Computed values

CsAu₃S₂ [P-3m1]
functional: HSE06@PBE
calculated lowest direct bandgap: 2.644 eV

PbSe, 2D form
functional: rSCAN
remark: without LO-TO splitting
maximum zone-center phonon frequency (no LO-TO splitting): 201 cm⁻¹

CoNi3Ge2Si2 [P4mm], -0.8% uniaxial strain along [001]
functional: GGA-PBEsol
cell length a: 4.499 Å
lattice constant c: 4.723 Å
crystallographic density D_x: 7.582 g cm⁻³
mean NN distance: 2.335 Å
distance from nickel to the closest atom in its first coordination shell: 2.292 Å
largest Ni–ligand distance in the first coordination shell: 2.713 Å

Cs₂AuYI₆ [P4/mmm]
functional: MACE-MPA-0 (machine-learned potential)
arithmetic mean of the Voigt and Reuss shear moduli: 6.78 GPa
Young's modulus (Voigt–Reuss–Hill average): 17.01 GPa
C11: 38.00 GPa
C12: 10.31 GPa
C13: 3.02 GPa
C33: 12.75 GPa

TiO2-II [Pbcn]
functional: GGA-PBEsol
crystallographic density D_x: 4.355 g cm⁻³
mean NN distance: 1.868 Å
cell length a: 4.539 Å
b: 5.497 Å
lattice constant c: 4.881 Å
⟨d⟩ from the Ti site to its 7 NNs: 2.130 Å
expt.: density = 4.329 g/cm³ (TiO2 II (α-PbO2 type)), a = 4.531, b = 5.501, c = 4.906 Å (powder, on the paper's own axes)

HfZrO₄ [P-4m2]
functional: HSE06@PBE
calculated band-gap energy: 6.29 eV

Na₂Co₂Ge₂O₇ [Ama2]
functional: PBE+U
average volume per atom: 13.9 Å3/atom

trigonal Te, -1% biaxial strain parallel to (10-10)
functional: LDA
average volume per atom: 31.9 Å3/atom
expt.: unstrained Te (P3121): volume = 33.99 Å³/atom (diffraction)

SrHfO3 [Imma]
functional: GGA-PBEsol
conduction-band effective mass: 0.58 mₑ

CoCu [Cmmm], at 6 GPa
functional: GGA-PBEsol
electronic DOS in a window of about ±0.2 eV centered on the Fermi energy: 0.995 states/eV per atom
average Fermi velocity: 3.313 10⁵ m/s
spin polarization ratio near the Fermi energy: -65.81 %
largest on-site spin moment: 1.602 Bohr magnetons

Al₂BiAs [P-4m2]
functional: r²SCAN
ΔE_f: -0.25 eV atom⁻¹

GaN [P6₃/mmc], under an applied pressure of 1.5 GPa
functional: LDA (VWN)
conduction-band effective mass: 0.19 mₑ
expt.: GaN (P63mc) at ambient pressure: electron mass = 0.21 m_e